formula & symmetry & system & theory & remark & result & measured \\
\hline
Ag₃PSe₄ & Pmn2₁ & - & HSE & - & computed band gap 1.39 eV & - \\
CdSnGeO₅ & C2/c & - & vdW-DF-cx & - & electron effective mass 0.23 m_e & - \\
LaYMn₄Si₄ & Cmmm & - & r²SCAN+rVV10 & - & density of states within about 0.2 eV of the Fermi level 0.569 states/eV per atom; spin polarisation near the Fermi level -35.65 %; largest spin moment on one atom 2.454 μB & - \\
HfZrAg & I4mm & - & GGA-PBEsol & - & bulk modulus 119 GPa & - \\
In₄Se₃ (tetraindium triselenide) & Pnnm & +5.4% shear strain between [010] and [001] & r²SCAN & - & energy relative to the unstrained cell 6.082 meV/atom; shear stress 1.248 GPa & - \\
Zr₂Co₃Ni & R3̄m & +1.5% biaxial strain in the (10-10) plane, other dimensions held & r²SCAN+SOC & - & density of states within about 0.2 eV of the Fermi level 1.282 states/eV per atom & - \\
ZrNb2Ti3Ge2Si & Amm2 & +1.2% biaxial strain in the (010) plane & r²SCAN & - & density of states within about 0.2 eV of the Fermi level 0.308 states/eV per atom; energy relative to the unstrained cell 4.208 meV/atom; mean in-plane stress, positive in tension 3.415 GPa & - \\
Ag2HgSnSe2Te2 & C2 & - & PET-OMat-S (machine-learned potential) & without LO-TO splitting & highest zone-center phonon 200 cm-1 & - \\
GdRhGa & C2/m & - & PET-OMat-S (machine-learned potential) & - & shear modulus (Hill average) 27.84 GPa; Young's modulus (Hill average) 73.60 GPa; energy relative to the P-62m structure 78.28 meV/atom; Poisson's ratio (Hill average) 0.322; longitudinal speed of sound in a polycrystal 3.474 km/s; transverse speed of sound in a polycrystal 1.780 km/s & - \\
MnGa2SbO8 & Cmmm & - & r²SCAN+rVV10 & - & magnetic moment 0.17 μB/atom & - \\
KGaTe₂ & Cccm & - & r²SCAN & - & volume 36.4 Å³/atom & - \\
Ga4BAs4Sb & R3m & on the lattice of Ga4BP4Sb & BLYP & - & density of states within about 0.2 eV of the Fermi level 0.047 states/eV per atom & - \\
Hf₂S₂SeTe & Cm & Cm order with 30% unlike pairs & r²SCAN+rVV10 & - & volume 25.5 Å³/atom & - \\
Sn₅S₂SeTe₂ & R3̄m & - & r²SCAN & - & volume 28.0 Å³/atom & - \\
PbSi₆C₃Ge₄ & R3m & - & PET-MAD-S 1.6 (machine-learned potential) & - & elastic constant C44 42.28 GPa; Poisson's ratio (Hill average) 0.279; longitudinal speed of sound in a polycrystal 5.902 km/s; transverse speed of sound in a polycrystal 3.265 km/s; elastic Debye temperature 416.8 K & - \\
CaCu₂O₃ & Pmmn & +1.5% uniaxial strain along [100] & r²SCAN & - & lattice constant a 4.135 Å; lattice constant b 9.978 Å; lattice constant c 3.559 Å; density 4.867 g/cm³; mean distance to the nearest neighbour 1.923 Å; shortest distance from Cu to its first shell of neighbours 1.850 Å & CaCu2O3 (Pmmn): a = 9.946, b = 4.079, c = 3.46 Å (on the paper's own axes) \\
Al₃N₂As & I4̄m2 & -0.75% biaxial strain in the (001) plane & TM & - & volume 13.6 Å³/atom & - \\
Ni4CrSe8 & F-43m & - & HSE & not the ground state & density of states within about 0.4 eV of the Fermi level 0.321 states/eV per atom; spin polarisation near the Fermi level 99.80 %; largest spin moment on one atom 3.488 μB & - \\
Cd₃ZnTe₂Se₂ & Fmm2 & P1 order with 67% unlike pairs & GGA-PBEsol & - & density 5.739 g/cm³; mean distance to the nearest neighbour 2.581 Å & - \\
Zn₂Fe₃Ge & R3̄m & - & PET-OMat-S (machine-learned potential) & - & elastic constant C44 53.76 GPa; Poisson's ratio (Hill average) 0.318; longitudinal speed of sound in a polycrystal 5.104 km/s; transverse speed of sound in a polycrystal 2.638 km/s; elastic Debye temperature 369.0 K & - \\
NiSeO₃ (nickel selenite) & Pnma & -3% biaxial strain in the (001) plane & HSE & not the ground state & magnetic moment 0.40 μB/atom & - \\
C₉H₈ClNO₃ & P1̄ & at 1.5 GPa & GW (G0W0 from r²SCAN) & - & computed smallest direct gap 5.547 eV & - \\
VCo₃ & I4/mmm & - & GGA-PBEsol & - & volume 10.6 Å³/atom & VCo3 (P6/mmm): volume = 11.21 Å³/atom (diffraction) \\
BaPdPb₃ & I4mm & - & r²SCAN & - & bulk modulus 51 GPa & - \\